DFT results

When Ca2PI (R-3m) (-1.6% (11-20) biaxial strain) is calculated with HSE06@PBE, the theoretical smallest direct gap is 2.663 eV.

When BaAlSiH (P3m1) is calculated with DFT (PBEsol), the elastic constant C33 is 64.55 GPa, the elastic constant C44 is 44.54 GPa, the Poisson's ratio (Hill average) is 0.193, the longitudinal speed of sound in a polycrystal is 5.246 km/s, the transverse speed of sound in a polycrystal is 3.235 km/s and the elastic Debye temperature is 389.1 K.

When wurtzite AlN (P63mc) (+2% biaxial strain in the (0001) plane) is calculated with RPBE+D3(BJ), the hole mass (harmonic mean over directions) is 0.653 m_e.

We ran DFT (PBEsol) on wurtzite gallium nitride (P6_3mc) (-1% (0001) biaxial strain) (remark: doubtful) and found that its mean in-plane stress, positive in tension is -4.303 GPa.

We ran DFT (PBEsol) on zinc blende aluminum phosphide (uniaxially strained by -1% along [001]) and found that its density is 2.358 g/cm³, its mean distance to the nearest neighbour is 2.367 Å, its shortest distance from Al to its first shell of neighbours is 2.367 Å, its longest distance from Al to its first shell of neighbours is 2.367 Å and its mean transverse strain is 0.346 %. Experimentally, unstrained AlP (sphalerite, F-43m) has a density of 2.36 g/cm³ (X-ray density).

We ran r2SCAN meta-GGA on VCoSi (F-43m) and found that its volume is 13.0 Å³ per atom. Experimentally, VCoSi (Pnma) has a volume of 12.23 Å³/atom (293 K, diffraction).

We ran DFT (PBEsol) on PtCoO2 (R-3m) (remark: doubtful) and found that its resistivity from phonons at 300 K (in the basal plane) is 2.551 μΩ cm, its resistivity from phonons at 300 K (along c) is 2792 μΩ cm, its electron-phonon coupling constant λ is 0.063 and its electrons' mean free path at 300 K is 54.38 nm. Measurements on it find a resistivity of 1.82 μΩ cm (in the basal plane, 295 K, ion-beam-patterned bars) and a resistivity of 1.8 μΩ cm (delafossite 3R, single crystal, in the basal plane, 295 K, electrical transport).

When cubic potassium antimonide is calculated with DFT (PBEsol) (remark: doubtful), the hole mass (harmonic mean over directions) is 0.430 m_e.

We ran DFT-LDA on zinc-blende GaSb (F-43m) (at 1 GPa) and found that its volume is 27.2 Å³ per atom.

When sodium yttrium sulfide (NaYS2) (R-3m) is calculated with PET-OMAD-S (machine-learned potential), the shear modulus (Hill average) is 32.07 GPa, the Young's modulus (Hill average) is 78.49 GPa, the elastic constant C11 is 104.1 GPa, the elastic constant C12 is 28.12 GPa, the elastic constant C13 is 23.87 GPa and the elastic constant C33 is 73.15 GPa.

We ran GLLB-SC on Sc2GaN3 (I4/mmm) and found that its theoretical band gap is 1.94 eV.

We ran DFT (PBEsol) on Ca2ZnN2 (I4/mmm) and found that its theoretical band gap is 0.66 eV. In the lab, it shows a band gap of 1.6 eV (crystalline Ca2ZnN2, powder).

When Ti2CN (R3m) (on the lattice of Hf2CN) is calculated with r2SCAN meta-GGA, the density of states within about 0.2 eV of the Fermi level is 0.497 states/eV per atom, the mean Fermi velocity is 3.476 10⁵ m/s, the Drude plasma energy (mean over directions) is 3.655 eV, the Drude plasma energy (in the basal plane) is 3.618 eV, the Drude plasma energy (along c) is 3.728 eV and the resistivity times mean free path, ρλ (mean over directions) is 14.65 10⁻¹⁶ Ω m².

We ran DFT (PBE) on silver tantalate (AgTaO3) (R-3c) and found that its volume is 12.5 Å³ per atom. In the lab, AgTaO3 (R3c) shows a volume of 12.10 Å³/atom (diffraction).

We ran DFT (PBEsol) on Li8Se3O (Pm-3m) and found that its shear modulus (Hill average) is 8.33 GPa, its Young's modulus (Hill average) is 23.40 GPa, its highest zone-centre vibration of the computed cell is 540.1 cm⁻¹ and its Poisson's ratio (Hill average) is 0.405.

We ran SevenNet-0 (machine-learned potential) on TiNi2B (Fm-3m) and found that its lowest optical phonon at the zone centre (negative if imaginary) is 139.7 cm⁻¹.